Simulation summary

gamma2′-AuCd | DFT (LDA) | average volume per atom 17.6 Å^3/atom [experimental value: volume = 18.27 Å³/atom (diffraction)]
Na2LiGa3Te6 (I-42d) | r2SCAN+rVV10 | average volume per atom 32.2 Å^3/atom
BiGa₂Se₄ (bismuth gallium selenide) (P4/nnc) | r2SCAN+rVV10 | average volume per atom 26.9 Å^3/atom
lanthanum disilicide (P6/mmm) | DFT-PBEsol | average volume per atom 20.9 Å^3/atom
HgSn7 (P6/mmm) | DFT-r2SCAN | average volume per atom 27.0 Å^3/atom
Sn₂OF₂ (Amm2) | r2SCAN+rVV10 | average volume per atom 17.7 Å^3/atom [experimental value: Sn2OF2 (C2/m): volume = 18.87 Å³/atom (diffraction)]
TiTaS₄ (titanium tantalum sulfide) (P3̄m1) | DFT-r2SCAN | average volume per atom 20.2 Å^3/atom
In₂Ga₄O₉ (indium gallium oxide) (C2/m) | DFT-r2SCAN | average volume per atom 11.7 Å^3/atom